[rev-vdW-DF2] monoclinic HfTiSnS₆ (space group Cm): formation enthalpy = -1.19 eV/atom
[r2SCAN+D3(BJ)] Sn2TeS6 (space group P-31m), sheet, 1 layer: formation enthalpy = -0.32 eV/atom
[PET-OMat-S (machine-learned potential)] ScFe4As2 (space group P42/mnm): formation enthalpy = -0.40 eV/atom
[r²SCAN] hexagonal La₁₂PdAuIn₄ (space group P6̄2m): formation enthalpy = -0.50 eV/atom
[LAK] orthorhombic BaPtGaPbGe (space group Aem2) (remark: doubtful: it includes the strain energy of another functional's geometry): formation enthalpy = -0.57 eV/atom
[MACE-MPA-0 (machine-learned potential)] tetragonal WRu₃ (space group I4/mmm): formation enthalpy = 0.02 eV/atom
[PET-OMat-S (machine-learned potential)] rhombohedral TiNb₂Mo₄Al (space group R3̄m): formation enthalpy = -0.06 eV/atom
[HSE06] Ta2NbSiC4 (space group P3m1) (remark: doubtful: it includes the strain energy of another functional's geometry): formation enthalpy = 0.00 eV/atom
[r²SCAN] TiPd3Zn2 (space group P4/mmm): formation enthalpy = -0.60 eV/atom
[HSE06] orthorhombic AuAg₂ (space group Immm) (remark: doubtful: it includes the strain energy of another functional's geometry): formation enthalpy = -0.05 eV/atom
[r2SCAN+D3(BJ)] triclinic Hf₃ZrTi₂S₄Se₈ (space group P1): formation enthalpy = -1.57 eV/atom
[r²SCAN] ZnSi2O5 (space group Cmcm): formation enthalpy = -2.47 eV/atom
[r2SCAN+SOC] tetragonal Nb₂PdSi₂ (space group P4/mbm) (remark: doubtful: it includes the strain energy of another functional's geometry): formation enthalpy = -0.62 eV/atom
[r2SCAN+D3(BJ)-ATM+SOC] tetragonal Mg₂Y (space group I4₁/amd) (remark: doubtful: it includes the strain energy of another functional's geometry): formation enthalpy = -0.05 eV/atom; vs measured: Mg2Y (P63/mmc): formation enthalpy = -42.61 kJ/mol (calorimetry)
[SevenNet-l3i5 (machine-learned potential)] AlGeO3 (space group P-31m): formation enthalpy = -2.26 eV/atom
[PBEsol] Pb2CGe (space group R3m): formation enthalpy = 1.03 eV/atom
[HSE06] tetragonal LaSc₅Rh₄ (space group P4/mmm) (remark: doubtful: it includes the strain energy of another functional's geometry): formation enthalpy = -0.98 eV/atom
[SevenNet-0 (machine-learned potential)] tetragonal Ti₈FeCoRh₂ (space group I4/mmm): formation enthalpy = -0.46 eV/atom
[PET-OMat-S (machine-learned potential)] orthorhombic Ge₃C (space group Imm2): formation enthalpy = 0.60 eV/atom
[HSE06] hexagonal MgCu₂ (space group P6₃/mmc) (remark: doubtful: it includes the strain energy of another functional's geometry): formation enthalpy = -0.12 eV/atom; vs measured: MgCu2 (Fd-3m): formation enthalpy = -33.55 kJ/mol (298 K)
[LDA] tetragonal VRu₂Zn (space group P4/mmm): formation enthalpy = -0.21 eV/atom
[rVV10] monoclinic Mo₃S₂SeTe₃ (space group Cm): formation enthalpy = -0.49 eV/atom
[r2SCAN+D3(BJ)] CdAt2 (space group P-3m1), sheet, 1 layer: formation enthalpy = -0.71 eV/atom
[BLYP] monoclinic Zn₂Ga₂Al₃ (space group C2/m) (remark: doubtful: it includes the strain energy of another functional's geometry): formation enthalpy = 0.11 eV/atom
[r2SCAN+rVV10] monoclinic MnAuO₃ (space group P2₁/m) (remark: not the ground state; doubtful: it includes the strain energy of another functional's geometry): formation enthalpy = -1.13 eV/atom
[HSE06] tetragonal Hf₂Au₃ (space group P4/nmm) (remark: doubtful: it includes the strain energy of another functional's geometry): formation enthalpy = -0.59 eV/atom
[MS-PBEl] TaMoTe4 (space group Pmn21), sheet, 1 layer (remark: doubtful: it includes the strain energy of another functional's geometry): formation enthalpy = -0.33 eV/atom
[PBEsol] trigonal SrAgCu₂Sb₂ (space group P3̄m1): formation enthalpy = -0.31 eV/atom
[r²SCAN] orthorhombic ordered BaTa₂.₅Nb₁.₅O₆ (space group Fmmm): formation enthalpy = -2.71 eV/atom
[PBEsol] monoclinic Si₅CGe₄ (space group Cm): formation enthalpy = 0.18 eV/atom
[PET-OMat-S (machine-learned potential)] orthorhombic CrFe₂Rh₃ (space group Cmmm): formation enthalpy = -0.05 eV/atom
[OFR2] monoclinic PdPtNi₂Si₄ (space group Pm): formation enthalpy = -0.54 eV/atom